orthorhombic WTiO4 (space group Pmma, orthorhombic); PBEsol; cell parameter a: 3.933 angstrom; b-axis length: 3.827 angstrom; unit cell dimension c: 8.957 angstrom; crystallographic density D_x: 7.285 g/cc; mean NN distance: 1.924 angstrom; shortest interatomic distance: 1.886 angstrom
monoclinic Ga2AlAsSb2 (space group Cm, monoclinic); MACE-MPA-0 (machine-learned potential); θ_D^el: 261.9 K
trigonal SnSSe (space group P3m1, trigonal), freestanding sheet, 2 layers; optB88-vdW (remark: doubtful); VBM depth below vacuum: 6.27 eV
monoclinic InAlO3 (space group C2/m, monoclinic); PBE (remark: doubtful); hole eff. mass (directional harmonic avg.): 0.838 m_e
orthorhombic Ta2O5 (space group Cmmm, orthorhombic), (010) facet, 6.6 Å film; PBE; computed band gap: 1.96 eV; vs observed: bulk Ta2O5 (phase not stated): band gap 3.9 eV
CoTe (space group P63/mmc), (10-10) surface, 10.0 Å film; PBEsol; surface energy σ: 0.72 J m⁻²
tetragonal BaFe2As2, (101) facet, 7.6 Å film; PBE (remark: doubtful); mean NN distance: 2.485 angstrom; separation of the film's two opposite outermost atomic planes: 5.709 angstrom; shortest interatomic distance: 2.250 angstrom
monoclinic TaVO5 (space group P2_1/m, monoclinic); PBEsol; computed band gap: 1.60 eV
ferroelectric LiTaO3 (space group R3c, rhombohedral); HSE06@PBE; computed band gap: 5.71 eV; vs observed: band gap 4.8 eV (powder, UV-vis diffuse reflectance)
orthorhombic PtAgCuZn (space group Pmm2, orthorhombic), (110) facet, 6.7 Å film; optB88-vdW (remark: doubtful: the k-mesh, or the interpolation on it, may be too coarse); work function: 5.13 eV
InBPSb (space group P3m1); HSE06@PBE; computed smallest valence-to-conduction band gap at the same k-point: 1.056 eV
InGa2As2Sb (space group P3m1); RPBE; density of states within about 0.4 eV of the Fermi energy: 0.031 states/eV per atom
GaSb, thin (110)-oriented layer, about 9 Å thick, with Bi for the outermost Sb; LDA; computed band gap: 0.24 eV
monoclinic Sn2SSe3 (space group P2_1/m, monoclinic), freestanding sheet, 2 layers; r2SCAN+D3(BJ); mean NN distance: 2.640 angstrom; thickness between the outermost atoms: 9.488 angstrom; mean layer spacing: 6.213 angstrom
monoclinic HfSnO4 (space group P2_1/c, monoclinic); PBE; computed band gap: 2.62 eV
CrFe2, thin (10-10)-oriented layer, about 10 Å thick ({211} on the underlying cubic axes), with Mn for the outermost Fe; PBE (remark: doubtful); density of states within about 0.2 eV of the Fermi energy: 0.950 states/eV per atom; spin polarization near E_F: 18.60 %; maximum spin magnetic moment on a single atom: 2.970 μB
In2Ga3N2As3 (space group Imm2), (100) surface, 3.9 Å film; PBE; work function: 4.49 eV
tetragonal NaZnSb (space group P4/nmm, tetragonal), (100) facet, 11.0 Å film; r2SCAN+D3(BJ); VBM depth below vacuum: 3.69 eV
monoclinic MnFe2Co2 (space group C2/m, monoclinic), (001) facet, 9.1 Å film; PBE; work function: 4.26 eV
TiWNi2 (space group P4/mmm), (110) surface, 5.6 Å film; PBEsol; magnetic moment per atom: 0.13 Bohr magnetons per atom
orthorhombic BaSi (space group Cmcm, orthorhombic), (100) facet, 7.6 Å film; PBE; work function: 3.08 eV
GaAlAs2 (space group P3m1); r2SCAN; computed band gap: 1.21 eV
orthorhombic WMoSi4 (space group Cmmm, orthorhombic), (100) facet, 9.0 Å film; r2SCAN; work function: 4.25 eV
rhombohedral VS2O8 (space group R3, rhombohedral), neutral Li interstitial, 33-atom cell; PBEsol+U; computed energy gap between occupied and unoccupied states: 0.000 eV
hcp Hf, (10-10) facet, 21.9 Å film; rev-vdW-DF2; density of states within about 0.2 eV of the Fermi energy: 1.022 states/eV per atom
rhombohedral Al3InAsSb3 (space group R3m, rhombohedral), (11-20) facet, 4.3 Å film; HSEsol; VBM depth below vacuum: 4.63 eV
CaF2 (space group Pnma); PBEsol; computed band gap: 7.67 eV; vs observed: CaF2 (Fm-3m): band gap 11.8 eV (indirect)
GaAlNAs (space group P3m1), (11-20) surface, 5.3 Å film; PBEsol; mean NN distance: 2.003 angstrom; separation of the film's two opposite outermost atomic planes: 4.537 angstrom; shortest interatomic distance: 1.810 angstrom
orthorhombic Co3Fe2NiP4 (space group Pmm2, orthorhombic); LDA (remark: doubtful: it includes the strain energy of another functional's geometry); formation energy per atom: -0.60 eV atom⁻¹
rhombohedral Mg4TeSe3 (space group R3m, rhombohedral), (11-20) facet, 4.3 Å film; SCAN; VBM depth below vacuum: 6.41 eV
monoclinic In2Ga2BAlAs6 (space group Cm, monoclinic); PBEsol (remark: doubtful: the gap is so narrow that the bands may be inverted); electron effective mass m*: 0.04 m_e
chalcopyrite CuInSe2 (space group I-42d), (110) surface, 6.1 Å film; PBE; electron affinity: 4.29 eV; vs observed: CuInSe2 (chalcopyrite, I-42d): electron affinity 4.58 eV (300 K)